DFT-r2SCAN run on K2CuNbS4 (space group Fddd) finished: lattice parameter a = 5.547 Å, b = 13.209 Å, c-axis length = 23.243 Å; vs experiment: a = 5.585, b = 13.132, c = 23.126 Å (diffraction, on the paper's own axes)
BEEF-vdW run on A15 Mo3Ga finished: lattice parameter a = 4.974 Å; vs experiment: a = 4.939 Å (65 K, diffraction)
BEEF-vdW run on GaCl3 (space group C2/m, no. 12) finished: lattice parameter a = 12.156 Å, b = 7.364 Å, c-axis length = 7.200 Å, lattice angle β = 124.87 degrees
r2SCANh run on BiCu3O2(SeO3)2Cl (space group Pmmn) finished: lattice parameter a = 6.319 Å, b = 9.639 Å, c-axis length = 7.268 Å; vs experiment: a = 6.354, b = 9.63, c = 7.22 Å (diffraction, on the paper's own axes)
BEEF-vdW run on PtHg2 (space group P4/mmm, no. 123) finished: lattice parameter a = 4.893 Å, c-axis length = 3.021 Å; vs experiment: a = 4.68, c = 2.91 Å
optB88-vdW run on Bi12TiO20 (space group I23) finished: lattice parameter a = 10.247 Å; vs experiment: a = 10.202 Å (γ-Bi2O3-like (bcc), oxygen content 40-δ, powder X-ray diffraction)
rVV10 run on Tm2CdS4 (space group Fd-3m, no. 227) finished: lattice parameter a = 11.208 Å; vs experiment: a = 11.085 Å (experimental value from ICSD)
MS2 run on Yb (space group Fm-3m, no. 225) finished: lattice parameter a = 5.056 Å; vs experiment: a = 5.46 Å (fcc, 298 K)
r2SCANh run on La2O2Te (space group I4/mmm) finished: lattice parameter a = 4.128 Å, c-axis length = 13.152 Å; vs experiment: a = 4.12, c = 13.1 Å (tetragonal)
vdW-DF-cx run on PtSe2 (space group P-3m1, no. 164) finished: lattice parameter a = 3.772 Å, c-axis length = 4.870 Å; vs experiment: a = 3.724, c = 5.062 Å (trigonal, C6)
DFT-PBEsol run on LiBa4Ga5Se12 (space group P-42_1c, no. 114) finished: lattice parameter a = 13.564 Å, c-axis length = 6.472 Å; vs experiment: a = 13.591, c = 6.515 Å (93 K, diffraction)
DFT-r2SCAN run on CdCl2 (space group R-3m, no. 166) finished: lattice parameter a = 3.864 Å, c-axis length = 18.392 Å; vs experiment: a = 3.844, c = 17.489 Å (C19)
MS2 run on NaAl11O17 (space group P6_3/mmc, no. 194) finished: lattice parameter a = 5.591 Å, c-axis length = 22.550 Å; vs experiment: a = 5.602, c = 22.626 Å (diaoyudaoite, single crystal)
LAK run on K3Mo10O30 (space group C2/m, no. 12) finished: lattice parameter a = 18.374 Å, b = 7.554 Å, c-axis length = 9.994 Å, lattice angle β = 118.25 degrees
revPBE+D3 run on Ni2MnGa (space group Fm-3m) finished: lattice parameter a = 5.720 Å; vs experiment: a = 5.82 Å (L2_1 austenite)
MS2 run on KB6 (space group Pm-3m, no. 221) finished: lattice parameter a = 4.198 Å; vs experiment: a = 4.232 Å (CaB6 type, 300 K, X-ray diffraction)
rev-vdW-DF2 run on TbScO3 (space group Pnma, no. 62) finished: lattice parameter a = 5.736 Å, b = 7.907 Å, c-axis length = 5.436 Å; vs experiment: a = 5.723 Å (Pbnm b, on the paper's own axes)
PBE0 run on LaAu2Ge2 (space group I4/mmm, no. 139) finished: lattice parameter a = 4.472 Å, c-axis length = 10.449 Å; vs experiment: a = 4.422, c = 10.45 Å (ThCr2Si2-type tetragonal, 300 K, powder XRD)
RPBE run on alpha-BiB3O6 (space group C2, no. 5) (remark: it relaxed far from the starting structure) finished: lattice parameter a = 6.852 Å, b = 5.798 Å, c-axis length = 6.821 Å, lattice angle β = 103.86 degrees; vs experiment: a = 7.12, b = 4.995, c = 6.508 Å (four-circle X-ray diffraction, on the paper's own axes)
HSEsol run on orthorhombic GeS finished: lattice parameter a = 10.367 Å, b = 3.607 Å, c-axis length = 4.290 Å; vs experiment: a = 10.481, b = 3.646, c = 4.299 Å (diffraction, on the paper's own axes)
DFT-PBEsol run on Ba3Bi2TeO9 (space group P-3c1, no. 165) finished: lattice parameter a = 6.188 Å, c-axis length = 14.700 Å; vs experiment: a = 6.183, c = 14.864 Å (diffraction)
rVV10 run on NiO (space group Fm-3m, no. 225) finished: lattice parameter a = 4.224 Å; vs experiment: a = 4.177 Å (rock salt, 299 K, X-ray diffraction)
revPBE+D3 run on cubic perovskite CaTiO3 finished: lattice parameter a = 3.857 Å; vs experiment: a = 3.81 Å (E2_1 (perovskite type), listed as cubic, diffraction)
AM05 run on BaV2O5(SeO3) (space group Pnma, no. 62) finished: lattice parameter a = 14.167 Å, b = 5.363 Å, c-axis length = 9.096 Å; vs experiment: a = 13.929, b = 5.379, c = 8.985 Å (296 K, diffraction, on the paper's own axes)
revPBE run on beta-LiGaO2 finished: lattice parameter a = 5.507 Å, b = 6.511 Å, c-axis length = 5.140 Å; vs experiment: a = 5.395, b = 6.367, c = 5.005 Å (diffraction, on the paper's own axes)
DFT-HSE06 run on AlB2-type TbB2 finished: lattice parameter a = 3.297 Å, c-axis length = 3.885 Å; vs experiment: a = 3.28, c = 3.86 Å (hexagonal)
OFR2 run on Pd2ZrSn (space group Fm-3m, no. 225) finished: lattice parameter a = 6.560 Å; vs experiment: a = 6.561 Å (cubic MnCu2Al-type full Heusler, 300 K, powder XRD)
DFT-PBE run on Pb4(BO3)2(SO4) (space group P2_1/c, no. 14) finished: lattice parameter a = 7.076 Å, c-axis length = 9.767 Å, lattice angle β = 109.43 degrees
revPBE run on thio-LISICON Li4GeS4 finished: lattice parameter a = 14.287 Å, b = 7.892 Å, c-axis length = 6.309 Å; vs experiment: a = 14.034, b = 7.755, c = 6.15 Å (diffraction, on the paper's own axes)
SCAN run on skutterudite IrSb3 finished: lattice parameter a = 9.270 Å; vs experiment: a = 9.256 Å (skutterudite)
r2SCAN+D4 run on Rh2VSn (space group I4/mmm) finished: lattice parameter a = 4.103 Å, c-axis length = 7.167 Å; vs experiment: a = 4.062, c = 7.291 Å (tetragonally distorted Heusler)
r2SCAN0 run on γ'-MoC finished: lattice parameter a = 3.002 Å, c-axis length = 10.463 Å; vs experiment: a = 2.932, c = 10.97 Å (γ', TiAs type, 298 K)